Simulation summary

Calculations on the NV⁻ defect in diamond strained by (−1.4, +0.4, +1)% with our DFT code (PBE, 216 sites) yield an axial ZFS parameter of 2404 MHz, a rhombic zero-field splitting of 8.81 MHz and a contact hyperfine parameter a for ¹³C on site C1 of 126 MHz.
With r2SCAN meta-GGA, we obtain for MoS2: monolayer MoS2 with 1 Cl and 1 H added, and 1 S removed, structure 472f86 a ΔE vs. initial structure of -0.30 eV.
With GGA-PBE, we obtain for Be2Au(1 1 0) (Fd-3m, #227) a surface formation energy of 1.59 J m⁻².
Calculations on CuI grown at 100 °C (anion share 0.8) with Li at a doping level of 10^17.9 cm⁻³ with HSE (33% exact exchange) defect energies in mass action (remark: an upper limit) yield a log10 of the number of compensating elementary charges per cm³ of 12.
Calculations on barium monogermanide(0 1 0) (Cmcm, #63) with r2SCAN+rVV10 yield a work function Φ of 1.81 eV.
With rev-vdW-DF2, we obtain for 1T-zirconium disulfide a ΔH_f of -1.64 eV/atom. Measurements on it find a formation enthalpy of -573 kJ/mol (powder, assessed value from the OECD NEA thermochemical review).
With r2SCAN meta-GGA, we obtain for PdTmGe(0 5 1) (Imm2, #44) a surface formation energy of 1.47 J m⁻².
Calculations on Mg4PrLa (P4/nmm, #129) with r2SCAN meta-GGA (remark: 4f moments left out) yield a magnetic moment of 0.00 Bohr magnetons per atom.
With r2SCAN meta-GGA, we obtain for Ir2ThSi2(0 0 1) (I4/mmm, #139) a work function Φ of 2.58 eV.
Calculations on Rh2PrP2 (P4/nmm, #129) with r2SCAN meta-GGA yield a volumetric mass density of 8.15 g/cm^3, an energy relative to the most stable decomposition products of 5 meV per atom and a total DOS at the Fermi energy of 0.47 per eV per atom.
With GGA-PBEsol, we obtain for 0.5 µm of GaIn3AsP3, doped to 1e15 cm⁻³ a formation energy relative to the binaries of 25.3 meV per atom.
Calculations on UThSi (P2_1/m, #11) with r2SCAN meta-GGA yield a V/N of 24.6 A^3/atom.
With the learned potential PET-MAD (on structures that it relaxed and DFT didn't), we obtain for KNa5O3 (P4/nmm) (ion: Na, by: vacancy) a Na vacancy migration barrier from a machine-learned potential of 0.22 eV.
Calculations on strontium zinc silicate (P-42_1m, #113) with r2SCAN meta-GGA yield a shear modulus of 47 GPa and a Young's modulus E of 122 GPa.
With r2SCAN meta-GGA, we obtain for H_i in Mg2Gd (P6_3/mmc, #194) a single-atom hydrogen binding energy in the host of 0.54 eV, a partial atomic volume of a single added H atom of 1.1 Å3 and a change in total magnetic moment of the cell on adding one H atom of -0.68 Bohr magnetons.
Calculations on SnAuLu (F-43m, #216) with r2SCAN+rVV10 yield a volumetric mass density of 11.48 g/cm^3, an energy relative to the most stable decomposition products of -151 meV per atom and a cohesive energy of 4.85 eV/atom.
With r2SCAN+rVV10, we obtain for the (001) surface of Y2RuGa (P4/mmm) a surface formation energy of 1.47 J m⁻².
With DD-r2SCANH with spin-orbit coupling, we obtain for VKTeO5 (P-1, #2) a theoretical electronic band gap of 5.86 eV.
With GGA-PBE, we obtain for HCC–Si(NH)–O–Si–Cl dimers at −1% strain a strain and crowding energy E_strain+crowding of 1.13 eV per dimer.
With r2SCAN+rVV10, averaged at 300 K, we obtain for NaAg2BiCl6 (R-3) an avg. m_h* of 4.78 m_e.
Calculations on Ce4Li2N4S3 (I4/mmm, #139) with HSE06 hybrid DFT yield a theoretical E_g^dir of 2.20 eV.
Calculations on the (11-21) surface of YNiIn (P-62m) with RPBE yield an adsorption energy of atomic nitrogen at the GGA-RPBE level of -0.98 eV.
With r2SCAN meta-GGA, we obtain for WReSiB (Cmcm) a ΔH_f of -0.35 eV/atom.
Calculations on PtNiCa2 (Pm-3m, #221) with r2SCAN meta-GGA yield a V/N of 20.5 A^3/atom.
Calculations on BiAgBa (P4/nmm, #129) with r2SCAN+rVV10 yield a volumetric mass density of 7.75 g/cm^3, an energy relative to the most stable decomposition products of 68 meV per atom, a cohesive energy of 3.37 eV/atom and a total DOS at the Fermi energy of 0.07 per eV per atom.
With r2SCAN+rVV10, we obtain for calcium amide (C2/m, #12) a V/N of 9.2 A^3/atom.
Calculations on sodium orthotantalate (C2/c, #15) with r2SCAN meta-GGA yield a magnetic moment of 0.00 Bohr magnetons per atom.
With r2SCAN meta-GGA, we obtain for ThNi4In (F-43m) a ΔH_f of -0.34 eV/atom.
Calculations on O_3c vacancy with one Nb neighbor in HfO2 under Δμ(O) = −3 eV with VASP (PBEsol, Makov-Payne) yield a first-electron relaxation energy of 0.990 eV, an E_opt of the first trapped electron of 2.93 eV, an effective correlation energy U of 0.297 eV and an E_b of -0.505 eV.
With GGA-PBE, we obtain for Br–Si–Si–Cl dimers at +1.5% strain a strain and crowding energy E_strain+crowding of 0.08 eV per dimer and an ionization energy of 5.49 eV.
Calculations on Zn-doped (10^20.7 cm⁻³) CuGaSe2 alloyed with 20% CuGaS2 and grown at 950 °C with an anion share of 1 and a Cu share of 1 with VASP (PBEsol with hybrid band edges) yield a log10 hole carrier concentration (cm-3) of 18.40 and an E_A − E_V of 0.0840 eV.
Calculations on Ba4Sb2Te (I-42d, #122) with HSE06 hybrid DFT yield a theoretical electronic band gap of 1.58 eV.